PBE run on trigonal K2S2O6 in P-3m1, No. 164 finished: average volume per atom = 17 Å^3/atom [expt.: K2S2O6 (P321): volume = 17.40 Å³/atom (diffraction)]
r²SCAN run on trigonal HfIrGe in P31m, No. 157, spin-paired calculation finished: average volume per atom = 16 Å^3/atom
r2SCAN+rVV10 run on monoclinic Eu3Bi2S6 in C2/m, No. 12 finished: average volume per atom = 27 Å^3/atom
r2SCAN+U run on KSc2F7 in C2, no spin finished: average volume per atom = 17 Å^3/atom
HSEsol run on orthorhombic BaSrI4 in Pmc21, No. 26 finished: average volume per atom = 45 Å^3/atom
r²SCAN run on vulcanite CuTe finished: average volume per atom = 24 Å^3/atom [expt.: volume = 21.37 Å³/atom (diffraction)]
r²SCAN run on orthorhombic FeCo3B4 in Pmm2, No. 25 finished: average volume per atom = 8 Å^3/atom
r²SCAN run on tetragonal Pt2CuZn in I4/mmm, No. 139 finished: average volume per atom = 14 Å^3/atom
r²SCAN run on ReNiAl2 in I4/mmm finished: average volume per atom = 13 Å^3/atom
r²SCAN run on tetragonal TlAuUNTe in P4/nmm, No. 129 finished: average volume per atom = 24 Å^3/atom
r2SCAN+rVV10 run on rhombohedral Mg8O7(OH)2 in R-3m, No. 166 finished: average volume per atom = 9 Å^3/atom
r2SCAN+rVV10 run on rhombohedral FeS in R3m, No. 160 finished: average volume per atom = 16 Å^3/atom [expt.: FeS (P-62c): volume = 15.10 Å³/atom (diffraction)]
r2SCAN+rVV10 run on ThNBr in P4/nmm, no spin finished: average volume per atom = 21 Å^3/atom
PBE run on rhombohedral Li7Sn in R-3m, No. 166 finished: average volume per atom = 19 Å^3/atom
r2SCAN+U run on rhombohedral Pb2MnSiO6 in R3, No. 146 finished: average volume per atom = 16 Å^3/atom
r²SCAN run on K2Zn2W3O12 in R3 finished: average volume per atom = 16 Å^3/atom